Calculations on BaGeN2 (Cmce) (NSP calculation) with r2SCAN+rVV10 yield a volume of 16.4 Å³/atom.
With r2SCAN, we obtain for BaIrGa3 (Cmcm) a volume of 22.1 Å³/atom.
With r2SCAN, we obtain for Hf5C4O (C2/m) a volume of 12.4 Å³/atom.
With r2SCAN+rVV10, we obtain for dysprosium arsenate (I4_1/amd) a volume of 12.9 Å³/atom. Measurements on it find a volume of 13.10 Å³/atom (diffraction).
With r2SCAN, we obtain for HfSc5N5 (Cm) a volume of 12.6 Å³/atom.
With r2SCAN, we obtain for IrCa2O4 (P-62m) a volume of 12.0 Å³/atom. As measured, IrCa2O4 (P-62m) has a volume of 11.70 Å³/atom (diffraction).
With r2SCAN, we obtain for Tc3Fe2Si3 (P63/mcm) a volume of 12.3 Å³/atom.
With r2SCAN, we obtain for Rh3Zn2Si (Cmmm) a volume of 13.0 Å³/atom.
With r2SCAN, we obtain for La5Si3O13 (P63/m) a volume of 14.2 Å³/atom.
With r2SCAN+rVV10, we obtain for ReGa3 (P42/mnm) a volume of 18.2 Å³/atom.
With r2SCAN, we obtain for PtRbSi (Cmce) a volume of 29.1 Å³/atom.
With r2SCAN, we obtain for magnesium chromate (I4_1/a) a volume of 10.4 Å³/atom. As measured, MgCrO4 (Cmcm) has a volume of 11.78 Å³/atom (diffraction).
Calculations on α-quartz silica (P3_221) with r2SCAN yield a volume of 12.6 Å³/atom. Measurements on SiO2 (P3221) find a volume of 12.58 Å³/atom (diffraction).
With HSE06, we obtain for MgAg2GeS4 (I-4) a volume of 22.6 Å³/atom.
Calculations on SmSI (R-3m) with optB86b-vdW yield a volume of 32.5 Å³/atom. In experiments on SmSI (R-3m), the volume is 32.42 Å³/atom (diffraction).
Calculations on Cd4Au2Ac (P4_2/mnm) with r2SCAN yield a volume of 23.4 Å³/atom.
With r2SCAN, we obtain for Sn3SiO5 (Cc) (NSP calculation) a volume of 16.4 Å³/atom.
With r2SCAN+rVV10, we obtain for Zn2Cd2Te3Se (C2) a volume of 29.6 Å³/atom.
With r2SCAN, we obtain for Pt3LaSe4 (Pm-3n) a volume of 21.9 Å³/atom.
Calculations on Ga24GeSi7C8N24 (Cm) with r2SCANh yield a volume of 11.0 Å³/atom.
With r2SCAN, we obtain for GdNaGeO4 (Pnma) a volume of 14.2 Å³/atom.
Calculations on simple cubic barium bismuthate with r2SCAN yield a volume of 16.7 Å³/atom. Experiment gives BaBiO3 (C2/m) a volume of 16.35 Å³/atom (diffraction).
Calculations on hexagonal Sn5Ti6 with r2SCAN yield a volume of 19.3 Å³/atom. Experiment gives it a volume of 19.16 Å³/atom (diffraction).
With r2SCAN, we obtain for AuBi3O6 (P2/m) a volume of 15.5 Å³/atom.
With HSE06, we obtain for bismuth copper oxyselenide (P4/nmm) a volume of 17.3 Å³/atom.
With r2SCAN, we obtain for LaNi6Si4 (P-6m2) a volume of 13.0 Å³/atom.
With r2SCAN+rVV10, we obtain for ZnMo2Re2S8 (Imm2) a volume of 17.2 Å³/atom.
Calculations on WTe2 (Pmn21) (no spin) with r2SCAN+D4 yield a volume of 26.6 Å³/atom.
With r2SCAN, we obtain for Bi4MgO8 (P-1) a volume of 15.8 Å³/atom.
Calculations on Mn2Mg3LaO8 (Amm2) with r2SCAN yield a volume of 11.3 Å³/atom.
With r2SCAN+rVV10, we obtain for As2TeSe2 (P2_1/c) a volume of 27.6 Å³/atom.
Calculations on AuCu3-type Pd3La with r2SCAN yield a volume of 18.6 Å³/atom. Experimentally, it has a volume of 18.89 Å³/atom (diffraction).